ZnLa [Pm-3m, cubic]; GGA-PBEsol; near-Fermi-level density of states (DOS, window half-width ≈ 0.2 eV): 0.997 states/eV per atom; average Fermi velocity: 4.430 10⁵ m/s; polycrystalline shear modulus in the Voigt-Reuss-Hill approximation: 27.27 GPa; Young's modulus (Voigt–Reuss–Hill average): 69.89 GPa; second-order elastic constant C<sub>11</sub>: 73.98 GPa; second-order elastic constant C<sub>12</sub>: 42.97 GPa
TiHf<sub>4</sub>Se<sub>10</sub>, 2D sheet, under an in-plane biaxial strain of +1%; r²SCAN; calculated E<sub>gap</sub>: 0.6 eV
Zr<sub>4</sub>CN<sub>3</sub> [Cmmm, orthorhombic], +1% axial strain in the [001] direction; PET-OMAD-S (machine-learned potential); strain energy per atom: 1.067 meV/atom; uniaxial tensile stress (negative in compression): 2.986 GPa
Ti<sub>2</sub>ZrHfO<sub>8</sub> [Pmm2, orthorhombic]; HSEsol; calculated minimum direct band gap: 3.758 eV
Li<sub>2</sub>Na<sub>3</sub>F<sub>5</sub> [R-3m, rhombohedral]; WC; conduction-band effective mass: 0.67 m_e
SrWO3 [Pm-3m], on the lattice of BaWO3; GGA-PBEsol; softest optical mode frequency at q = 0 (negative if unstable): 79.05 cm^-1
Ti<sub>2</sub>Hf<sub>4</sub>CN<sub>5</sub> [P-3m1, trigonal]; PET-OMAD-S (machine-learned potential); second-order elastic constant C<sub>44</sub>: 114.4 GPa; isotropic Poisson ratio (VRH): 0.255; polycrystalline P-wave velocity: 6.207 km s⁻¹; transverse sound velocity v<sub>t</sub> of the polycrystalline aggregate: 3.560 km s⁻¹; Debye temperature Θ<sub>D</sub> from the average sound velocity: 531.8 K
PdTeSe [P3m1]; r2SCAN+rVV10 (remark: doubtful: it includes the strain energy of another functional's geometry); enthalpy of formation: -0.3 eV atom⁻¹
Ba4InNbO8 [C2/m], +3% biaxial strain in the (100) plane; r²SCAN; strain energy per atom: 15.67 meV/atom; mean in-plane stress σ<sub>∥</sub> (positive = tensile): 4.981 GPa
Co<sub>3</sub>Cu<sub>5</sub> [P-6m2, hexagonal], external pressure of 8 GPa; GGA-PBE; cell volume per atom: 12 Å³/atom
Y3CH5 [P-62m]; SevenNet-l3i5 (machine-learned potential); cell volume per atom: 12 Å³/atom
HZO [Pmmn, orthorhombic], +0.5% axial strain in the [100] direction; LDA (remark: doubtful); directionally averaged hole effective mass (harmonic mean): 1.162 m_e
WHfO<sub>5</sub> [Pmn2<sub>1</sub>, orthorhombic], -1% axial strain in the [001] direction; GGA-PBE; cell volume per atom: 14 Å³/atom
Ba2Bi2O5 [P21/c]; HSE06@PBE; calculated E<sub>gap</sub>: 3.0 eV
bcc molybdenum; MEAM (force field); cell volume per atom: 16 Å³/atom [observed: volume = 15.57 Å³/atom (diffraction)]
SnSi<sub>2</sub>O<sub>6</sub> [C2, monoclinic]; GGA-PBE; cell volume per atom: 14 Å³/atom
Ga<sub>4</sub>ZnCdO<sub>8</sub> [F-43m, cubic], (110) in-plane biaxial strain of -3.6%; SevenNet-l3i5 (machine-learned potential); strain energy per atom: 24.89 meV/atom; mean in-plane stress σ<sub>∥</sub> (positive = tensile): -9.754 GPa
Y<sub>6</sub>InC<sub>2</sub>Pb [P4/mmm, tetragonal]; LDA; electronic density of states at the Fermi level N(E<sub>F</sub>): 0.328 states/eV per atom
sodium alanate [I4<sub>1</sub>/a, tetragonal], (001) in-plane biaxial strain of -4.5%; LDA; calculated E<sub>gap</sub>: 4.1 eV
TaNbN2 [Pmm2]; GGA-PBEsol; enthalpy of formation: -1.4 eV atom⁻¹
In<sub>3</sub>AlP<sub>2</sub>Bi<sub>2</sub> [R3m, rhombohedral]; GGA-PBEsol; ρ<sub>calc</sub>: 5.940 g/cm³; mean nearest-neighbour (NN) spacing: 2.644 Å; a: 4.334 Å; unit-cell parameter c: 43.89 Å; average Bi-site bond length (4 nearest neighbors): 2.814 Å
AlGa<sub>2</sub>ScO<sub>6</sub> [Cm, monoclinic]; LDA; directionally averaged hole effective mass (harmonic mean): 2.526 m_e
ZnMn<sub>3</sub>N [Pm-3m, cubic]; PET-OMat-S (machine-learned potential); cell volume per atom: 11 Å³/atom [observed: volume = 11.88 Å³/atom (diffraction)]
NbWS2Se2, sheet, -0.75% biaxial strain in its plane; LDA; work function: 5.9 eV